First-principles data

At the PBE level, YbPt [Pm-3m] shows a shear modulus of 34.3 GPa and a Young's modulus of 91 GPa.
According to r²SCAN+rVV10, NiAs-type RhTe has a dissimilarity of the filled rhodium d states to those of copper of 0.56 eV.
At the r²SCAN+rVV10 level, Tl2PdSe2 [Pbam] shows a shear modulus of 11 GPa and a Young's modulus of 31 GPa.
At the rev-vdW-DF2 level, Li2ZrN2 [P-3m1] shows a total magnetic moment per atom of 0.0 Bohr magnetons per atom.
According to r2SCAN, Li2CaGeO4 [I-4] has a volume of 12 Å^3/atom. When Li2CaGeO4 (I-42m) is measured, the volume is 10.89 Å³/atom (diffraction).
According to r2SCAN, Cs3AgSe [Pnma] has a total magnetic moment per atom of 0.0 Bohr magnetons per atom.
According to r²SCAN+rVV10, CsTaSe3 [Cmc21] has a volume of 30 Å^3/atom.
According to r²SCAN+U, Na3FeO4 [P2/c] has a formation energy from the elements of -1.5 eV atom⁻¹.
According to r²SCANh, Li2In2SiTe6 [Cc] has a computed bandgap energy of 1.6 eV.
According to PBE, Li7Sn [R-3m] has a formation energy from the elements of -0.2 eV atom⁻¹.
At the r2SCAN level, SrLaMgReO6 [P2_1] (remark: the magnetic order is undecided) shows a maximum atomic magnetic moment μ_max of 0.86 μ_B, a saturation magnetisation μ_0M_s of 0.19 T, an abs((N_↑ − N_↓)/(N_↑ + N_↓)) at E_F of 100 % and an energy gain of the FM state over the most stable alternative spin configuration of 2 meV per magnetic atom.
At the PBE level, TlTaCl6 [P312] shows a calculated density of 2.95 g/cc, an energy above the convex hull of competing phases of 6 meV per atom and an E_coh per atom of 3.69 eV atom⁻¹.
According to r2SCAN, CuF3 [I4/mcm] has a calculated density of 4.08 g/cc, an energy above the convex hull of competing phases of 28 meV per atom and an E_coh per atom of 3.27 eV atom⁻¹.
At the r2SCAN level, SrPdF4 [P4_2/mmc] shows a formation energy from the elements of -2.8 eV atom⁻¹.
At the r2SCAN level, Mn4SnSb3 [P-6m2] shows a computed bandgap energy of 0.0 eV.
At the PBE level, ScCuZn2 [Fm-3m] shows a volume of 15 Å^3/atom.